DFT results

YMnO4 (yttrium manganese oxide) [I41/amd, tetragonal]; r²SCAN; elastic shear modulus 51 GPa; Young's modulus 136 GPa
intermetallic Ni3CuAl4 [P4/mmm, tetragonal]; r²SCAN; atomic volume 12 Å^3/atom
SrW5Ge3 (strontium tungsten germanide) [C2/c, monoclinic]; r²SCAN; E_f -0.1 eV atom⁻¹
Gd2PdAuSe5 (gadolinium palladium gold selenide) [C2/m, monoclinic]; r2SCAN+rVV10; atomic volume 27 Å^3/atom
Li3PbTe (lithium lead telluride) [R-3m, rhombohedral]; HSE06 with spin-orbit coupling; HSE06 direct–fundamental gap difference including SOC 0.02 eV; HSE06 band gap reduction due to spin-orbit coupling 0.18 eV; non-SOC HSE06 bandgap 0.28 eV
Sr2Y2Al3TaO12 [Pc, monoclinic]; r²SCAN; mass per unit volume 6.06 g cm⁻³; cohesive energy (E_coh) 6.66 eV atom⁻¹
Mg3TiN3 [P63/mmc]; r²SCAN (remark: the magnetic order is undecided); largest site-resolved magnetic moment 0.71 Bohr magnetons; J_s 0.14 T; Fermi-level spin polarization magnitude 90 %; magnetic energy difference ΔE = E_other − E_FM (lowest-energy other order) 0.0 meV per magnetic atom
NiMo3Te3 (nickel molybdenum telluride) [C2/m, monoclinic]; r2SCAN+rVV10; atomic volume 22 Å^3/atom
ZrSnW2N6 (zirconium tin tungsten nitride) [P-3, trigonal]; r2SCAN+rVV10; E_f -0.6 eV atom⁻¹
Nb12Mn3Sn [Fm-3], (331) surface; r²SCAN; surface formation energy 2.5 J/m2
Co2Si (cobalt silicide) [I4/mcm, tetragonal]; r²SCAN; atomic volume 11 Å^3/atom [experiment: Co2Si (Pnma): volume = 10.89 Å³/atom (diffraction)]
In5BiSe (indium bismuth selenide) [P3m1, trigonal]; r2SCAN+rVV10; atomic volume 29 Å^3/atom
alpha-WO3 [P4/ncc, tetragonal], start: r²SCAN; G0W0 from r2SCAN; G0W0-corrected r2SCAN minimum direct band gap 2.49 eV; difference between the direct and fundamental band gaps (G0W0 from r2SCAN) 0.04 eV [experiment: WO3 (P21/c): smallest direct gap = 3.5 eV (direct optical gap, photoelectrochemical)]
K2Ge2Te3 [P213]; r2SCAN+rVV10; mass per unit volume 4.20 g cm⁻³; energy above the lowest-energy combination of other phases 98 meV/atom; cohesive energy (E_coh) 3.04 eV atom⁻¹
Sn2WO4 [Pnc2]; r2SCAN+rVV10; net magnetic moment μ 0.0 μB/atom
FeF3 [P6/mmm], transition: Néel; HSE06 fit to orders; Curie–Weiss temperature Θ_CW from a spin-model fit to HSE06 energies of magnetic orders -545 K [experiment: Curie-Weiss temperature = -600 K (hexagonal tungsten bronze, approximate)]
Th2GaAs (thorium gallium arsenide) [I41/amd, tetragonal]; r2SCAN+rVV10; atomic volume 28 Å^3/atom
YMnB (yttrium manganese boride) [Cmcm, orthorhombic]; r2SCAN+rVV10; E_f -0.3 eV atom⁻¹
Cu3SF [Pbcm, orthorhombic]; HSE06+D3; net magnetic moment μ 0.0 μB/atom
ScSbS3 [C2/m, monoclinic]; r2SCAN+rVV10; E_f -1.2 eV atom⁻¹
PdV4O9 (palladium vanadium oxide) [P4/n, tetragonal]; r2SCAN+U (remark: not an altermagnet); maximum spin polarization of the current over all directions 0.00 %; maximal altermagnetic spin-splitting energy 0.00 eV; average altermagnetic (AM) splitting of opposite-spin bands 0.000 eV
La5Cr5O14 (lanthanum chromium oxide) [C2/c, monoclinic]; r2SCAN+U; B_0 166 GPa
intermetallic YMn2Fe3 [P6mm, hexagonal]; r²SCAN; E_f 0.1 eV atom⁻¹
Mn3Zn [P4/nmm]; r²SCAN; elastic shear modulus 54 GPa; Young's modulus 133 GPa